When C₁₀H₁₄O₃Se (P1̄) is calculated with DFT-HSE06, the calculated band gap is 4.70 eV.
We ran DFT-HSE06 on FeCmTeO₆ (P3̄1c) and found that its calculated band gap is 3.58 eV.
When Ra₂CaPuO₆ (C2/m) is calculated with r²SCAN+U, the calculated band gap is 1.34 eV.
We ran DFT-HSE06 on ZnSnP₄O₁₂ (C2/c) and found that its calculated band gap is 5.26 eV.
We ran DFT-r2SCAN on LaRh₂PdB (P4/mmm) and found that its calculated band gap is 0.00 eV.
When TlAgIrF₆ (C2) is calculated with DFT-HSE06, the calculated band gap is 1.96 eV.
We ran DFT-HSE06 on MgZnS2 (I-42d) and found that its calculated band gap is 3.94 eV.
We ran DFT-r2SCAN on YCoB4 (I4/mmm) and found that its calculated band gap is 0.00 eV.
We ran DFT-r2SCAN on Ca₃C₃I₂ (Cmcm) and found that its calculated band gap is 1.45 eV.
We ran DFT-HSE06 on LiInSbS₄ (Imma) and found that its calculated band gap is 0.00 eV.
We ran r²SCAN+rVV10 on C₁₄H₁₁BrN₂O₄ (P1̄) and found that its calculated band gap is 1.80 eV.
We ran DFT-r2SCAN on Y4P2SeS (P2/m) and found that its calculated band gap is 0.00 eV.
When NaYP2O7 (P21) is calculated with DFT-HSE06, the calculated band gap is 7.28 eV.
When Ba₃Nb₂O₅S₂ (I4/mmm) is calculated with DFT-HSE06, the calculated band gap is 0.00 eV.
We ran DFT-HSE06 on Te₂Se (P3̄m1) and found that its calculated band gap is 0.00 eV.
When Ta₂Fe₃Si (P6₃/mmc) is calculated with DFT-HSE06, the calculated band gap is 0.00 eV.
We ran DFT-HSE06 on C₆H₁₈N₂O₁₀Te₂V₂ (P2₁/c) and found that its calculated band gap is 4.32 eV.
We ran DFT-HSE06 on Ba₆Au₃O (Cmc2₁) and found that its calculated band gap is 0.00 eV.
We ran DFT-HSE06 on K₂TlNpF₈ (I4̄m2) and found that its calculated band gap is 1.88 eV.
We ran DFT-r2SCAN on Ni2AlSi (P4/mmm) and found that its calculated band gap is 0.00 eV.
When C₄H₁₄N₂O₁₁S₂U (C2/c) is calculated with DFT-HSE06, the calculated band gap is 4.31 eV.
When Hf₈Ni₂₁ (P1̄) is calculated with DFT-r2SCAN, the calculated band gap is 0.00 eV.
When C₆H₅NO₄S (P2₁/c) is calculated with DFT-HSE06, the calculated band gap is 3.33 eV.
When Cs₃KAu₂O (Immm) is calculated with DFT-HSE06, the calculated band gap is 1.25 eV.
When ordered Sn₃AsTe₀.₅Se₁.₅ (C2/m) is calculated with r²SCAN+rVV10, the calculated band gap is 0.00 eV.
When C4H16Cl4CuN6 (C2/c) is calculated with DFT-HSE06, the calculated band gap is 2.93 eV.
We ran DFT-r2SCAN on Ca₂RuGe₂ (C2/m) and found that its calculated band gap is 0.00 eV.
We ran DFT-r2SCAN on Sc₈CoGa₂ (C2/m) and found that its calculated band gap is 0.00 eV.
We ran DFT-r2SCAN on MgAg6Zn (P-6m2) and found that its calculated band gap is 0.00 eV.
We ran DFT-HSE06 on CuInSeS (I212121) and found that its calculated band gap is 0.98 eV. In experiments on CuInSeS (I-42d), the band gap is 1.25 eV (powder, diffuse reflectance).
When Bi₂GeSe₄ (R3m) is calculated with DFT-HSE06, the calculated band gap is 0.46 eV.
When C17H11NO4 (P-1) is calculated with r²SCAN+rVV10, the calculated band gap is 3.16 eV.